Formula; Space group; System; Functional; Calculated band gap [eV]; measured
delafossite PdCoO2; R-3m, no. 166; +1.6% biaxial strain parallel to (10-10), zero out-of-plane strain; HSE06; 0.0; unstrained PdCoO2 (R-3m): band gap = 0 eV (a metal, no gap)
Hf2ZrTiS8; Pm; -; CAM-B3LYP; 3.9; -